ordered Ba0.5Sr0.5Al4 in Cmmm, -1.6% uniaxial strain along [100] by PBE → volume per atom 22.8 Å^3/atom
InBi in Immm, +0.5% uniaxial strain along [100] by PBEsol → volume per atom 29.1 Å^3/atom [experiment: unstrained InBi (P4/nmm): volume 29.88 Å³/atom (diffraction)]